[r²SCAN] PbTiO₃ (R3m): magnetic moment = 0.00 μ_B/atom
[HSE06] K₂AgAs (Cmcm): calculated E_gap = 1.82 eV
[PBE] Ag₃TeBr (Cc): volume = 26.7 Å³ per atom
[r2SCAN+rVV10] NaNbO2 (P63/mmc): ρ = 5.69 g/cc, E_coh = 5.92 eV atom⁻¹
[r2SCAN+rVV10 with independent particles and HSE06's gap] Ba₂MgMoO₆ (Fm3̄m): independent-particle electronic dielectric constant = 4.86, νd = 17.2, polarization anisotropy of the absorption onset = 0.00 eV, photovoltaic efficiency limit for an absorber thickness of 500 nm = 0.5 %, α(589 nm) = 0.00 per μm
[r2SCAN+rVV10 with independent particles and HSE06's gap] ICl₃ (P1̄): independent-particle electronic dielectric constant = 4.94, polarization anisotropy of the absorption onset = 0.37 eV, photovoltaic efficiency limit for an absorber thickness of 500 nm = 3.8 %, α(589 nm) = 0.00 per μm
[r2SCAN, for the best-conducting or the mean polarisation] Ca₂Hg (Pnma) (remark: above a zero of ε1 at 3.25 eV that is too damped to count): lowest plasmon energy for the most conductive or the average polarisation = 7.54 eV
[r2SCAN, at 300 K with vibrations] SnP₃ (R3̄m): equilibrium volume at 300 K (r2SCAN + phonons) = 21.57 Å³ per atom [lab value: volume 20.65 Å³/atom (diffraction)]
[r²SCAN] NaBiO₃ (Fd3̄m): E_f = -1.21 eV atom⁻¹
[r²SCAN] LiSnSb₂ (R3̄m): ρ = 5.73 g/cc, formation energy ΔEcp relative to the most competing phases = 197 meV/atom, E_coh = 2.54 eV atom⁻¹, Fermi-level density of states = 0.61 per eV per atom
[r²SCAN] ScNb4C5 (I4/mmm): volume = 11.4 Å³ per atom
[r2SCAN+U] Na₂CoRhO₄ (P3̄m1): magnetic moment = 0.00 μ_B/atom
[Boltzmann transport at a constant relaxation time (r2SCAN's bands fitted to HSE06's, with spin-orbit coupling)] K₃Ag₃As₂ (R3̄m), temperature: 600, bands: hse06, doping: 20: Seebeck coefficient at 600 K and an electron concentration of 10²⁰ cm⁻³ in the constant relaxation time approximation = -161 μV/K, transport effective mass of electrons for n = 10²⁰ cm⁻³ at 600 K = 0.36 m0, n-type Fermi surface complexity factor Nv*K* at 10²⁰ cm⁻³ and 600 K = 2.9, doping-optimized n-type power factor at 600 K for a 10 fs scattering time = 31.3 μW/(cm K²), maximum n-type power factor along the best axis at 600 K (τ = 10 fs) = 39.1 μW/(cm K²), thermoelectric power factor (PF) anisotropy ratio, best/worst axis, with electron doping optimized for the best axis (T = 600 K) = 2.4
[anisotropic Eliashberg theory in r2SCAN] MgCuGe (P4/nmm): anisotropic Migdal–Eliashberg critical temperature Tc calculated with r²SCAN = 0.0 K
[r²SCAN] CsCl-type CaCd: E_f = -0.37 eV atom⁻¹
[r²SCAN] AuGa₄ (I4/mmm): ρ = 8.25 g/cc, E_coh = 3.01 eV atom⁻¹, Fermi-level density of states = 0.279 per eV per atom
[r2SCAN+D4] Nb₂Te₄O₁₃ (P2₁/c): E_f = -1.69 eV atom⁻¹
[learned potential, on a structure that it relaxed and DFT didn't] BaPtBi (P-6m2), (10-11) surface: machine-learning force field (MLFF) adsorption energy ΔE_ads of H at a geometry relaxed only with the MLFF = -0.28 eV, machine-learning force field (MLFF) adsorption energy ΔE_ads of O at a geometry relaxed only with the MLFF = -0.15 eV, CO adsorption energy E_ads by machine-learned force field (MLFF-optimised geometry, not re-optimised with DFT) = -1.35 eV
[r2SCAN+rVV10] Na₂(BF₄)F (I4₁/amd): frequency of the lowest-lying optical mode = 50 cm⁻¹, highest optical phonon frequency for q → 0 including the nonanalytic term = 1146 cm⁻¹, total hyperbolic bandwidth = 201 cm⁻¹, lowest polar transverse optical phonon frequency ωTO = 107 cm⁻¹
[PBE] Li3Mo2Al5 (P4/mmm): magnetic moment = 0.00 μ_B/atom
[vdW-DF3-opt2] InTe (P6₃/mmc): magnetic moment = 0.00 μ_B/atom
[r²SCAN] Ti₂NbH₂ (I4/mmm): ρ = 5.64 g/cc, E_coh = 4.33 eV atom⁻¹, Fermi-level density of states = 0.977 per eV per atom
[PBE] ThRuH3 (Pm-3m): magnetic moment = 0.00 μ_B/atom
[r²SCAN] CaCuZn4 (P-6m2): volume = 16.6 Å³ per atom